Q: What does GGA-PBEsol give for HfZr3O8 (P-4m2) (+3% biaxial strain in the (001) plane)?
A: The (001) out-of-plane strain is -1.054 %.

Task: estimate the LAK result for Nb2AsP3 (No. 8) (uniaxially strained by -2.25% along [001], zero transverse strain).
Answer: calculated E_gap 0.00 eV

Q: What does r²SCAN give for antifluorite dimagnesium stannide?
A: The E_f is -0.26 eV/atom.
Experiment gives it a formation enthalpy of -18.3 kcal/mol (298 K).

Task: estimate the r²SCAN result for PbMg2SeTe2 (No. 8).
Answer: ρ_calc 4.765 g/cc, mean NN distance 2.735 angstrom, cell length a 16.32 angstrom, unit-cell parameter b 4.601 angstrom, c 11.04 angstrom and β angle of the conventional unit cell 97.43 degrees

Task: estimate the rev-vdW-DF2 result for phosphorus(III) iodide (No. 148) (pressure: 2 GPa).
Answer: hole eff. mass (directional harmonic avg.) 0.670 m₀

Q: What does GGA-PBE give for CoNi7Al8 (No. 47) (+0.5% biaxial strain parallel to (001))?
A: The magnetic moment is 0.04 μB per atom.

Task: estimate the PBE+D3 result for wurtzite gallium mononitride.
Answer: atomic volume 11.7 Å3/atom
As measured, GaN (P63mc) has a volume of 11.52 Å³/atom (diffraction).

Task: estimate the GGA-PBE result for sodium chromium oxide (No. 166) (remark: doubtful).
Answer: D(E) averaged from about 0.2 eV below to about 0.2 eV above EF 0.131 states/eV per atom and DOS spin polarization near EF 72.74 %

Q: What does RPBE give for Ni2HfSnO6 (R3) (remark: doubtful)?
A: The hole eff. mass (directional harmonic avg.) is 7.274 m₀.

Task: estimate the SCC-DFTB (tight binding) result for open-framework elemental silicon (Si24) (-3.6% strain applied along the [010] axis).
Answer: atomic volume 21.6 Å3/atom
Measurements on unstrained Si (Fd-3m) find a volume of 20.02 Å³/atom (298 K, diffraction).

Q: What does GGA-PBEsol give for CaSrO4 (No. 97) (-1.5% strain applied along the [001] axis)?
A: The cell length a is 4.862 angstrom, the c is 6.212 angstrom, the ρ_calc is 4.336 g/cc, the mean NN distance is 1.827 angstrom, the minimum distance from O to its nearest neighbors is 1.484 angstrom and the longest O–neighbour distance in the first coordination sphere is 1.484 angstrom.

Task: estimate the PET-MAD-S 1.6 (machine-learned potential) result for Ti2ZrMoC4 (C2/m) (-1.5% biaxial strain in the (001) plane).
Answer: E_strain 8.412 meV atom⁻¹ and mean in-plane stress (negative in compression) -8.446 GPa

Q: What does GGA-PBEsol give for W3Mo4 (No. 160) (+1.5% strain applied along the [0001] axis)?
A: The cell length a is 4.420 angstrom, the c is 19.35 angstrom, the ρ_calc is 14.23 g/cc, the mean NN distance is 2.713 angstrom, the minimum distance from W to its nearest neighbors is 2.712 angstrom and the longest W–neighbour distance in the first coordination sphere is 2.765 angstrom.

Q: What does GGA-PBEsol give for GaTaN2O (C2/m)?
A: The ρ_calc is 8.164 g/cc, the mean NN distance is 1.933 angstrom, the cell length a is 7.594 angstrom, the unit-cell parameter b is 7.928 angstrom, the c is 5.132 angstrom and the β angle of the conventional unit cell is 129.1 degrees.

Q: What does GGA-PBE give for a free-standing 2D crystal of Nb3S4Se2?
A: The D(E) averaged from about 0.2 eV below to about 0.2 eV above EF is 0.769 states/eV per atom.

Task: estimate the RPBE result for NaLiNb2O6 (R3) (at 3 GPa).
Answer: calculated smallest direct gap 3.220 eV

Task: estimate the r2SCAN+rVV10 result for Ca2PbSnF8 (No. 99) (remark: doubtful: it includes the strain energy of another functional's geometry).
Answer: E_f -3.30 eV/atom

Q: What does GGA-PBEsol give for MgCdW2O6 (Pmn21) (-3.6% biaxial strain in the (010) plane) (remark: doubtful: the average over energy may be far from the value at the Fermi level itself, and can even change the other way)?
A: The D(E) averaged from about 0.4 eV below to about 0.4 eV above EF is 0.359 states/eV per atom.

Task: estimate the optB88-vdW result for Hf2ZrSe4Te2 (P3m1) (remark: doubtful: it includes the strain energy of another functional's geometry).
Answer: E_f -1.22 eV/atom

Q: What does GGA-PBE give for a free-standing 2D crystal of Hf2S3Se (uniaxially strained in-plane by +3%, normal to a shortest lattice vector)?
A: The in-plane transverse strain is -0.486 %.

Q: What does rev-vdW-DF2 give for Ag2CuSn (No. 25) (remark: doubtful: it includes the strain energy of another functional's geometry)?
A: The E_f is 0.13 eV/atom.

Q: What does GGA-PBE give for cubic CsO4Cl (+3.6% biaxial strain parallel to (111)) (remark: without LO-TO splitting)?
A: The maximum zone-center phonon frequency (no LO-TO splitting) is 1022 cm^-1.

Task: estimate the r2SCAN+D3(BJ) result for wurtzite CdTe (P63mc).
Answer: bulk modulus B0 42 GPa
In the lab, CdTe (zincblende, F-43m) shows a bulk modulus of 42 GPa (powder, high-pressure XRD).

Q: What does HSE give for Mo2Se3Te (P3m1) (+1.2% uniaxial strain along [11-20])?
A: The calculated E_gap is 0.99 eV.
In experiments on Mo2Se3Te (alloy, P63/mmc), the optical gap is 1.42 eV (1 layer, photoluminescence peak).

Q: What does GGA-PBEsol give for SnGe3SSe3 (No. 25) (+0.75% strain applied along the [001] axis)?
A: The atomic volume is 22.4 Å3/atom.

Task: estimate the GGA-PBE result for Pd3Co3GeSi2 (No. 174).
Answer: atomic volume 13.1 Å3/atom

Q: What does MACE-MPA-0 (machine-learned potential) give for Hg2SeTe (No. 160)?
A: The bulk modulus B0 is 38 GPa.

Task: estimate the DFT-LDA result for TlLiOS (P4/nmm).
Answer: atomic volume 15.1 Å3/atom

Q: What does GGA-PBE give for Pb3GeSn2 (No. 44)?
A: The longest Ge–neighbour distance in the first coordination sphere is 2.836 angstrom.

Task: estimate the r²SCAN result for WNbAl6 (No. 12) (remark: doubtful: it includes the strain energy of another functional's geometry).
Answer: E_f -0.32 eV/atom

Task: estimate the r²SCAN result for lead zirconate titanate 50/50 (No. 99).
Answer: atomic volume 13.8 Å3/atom

Task: estimate the GGA-PBE result for Li2TaNbO6 (No. 83) (pressure: 8 GPa).
Answer: atomic volume 11.0 Å3/atom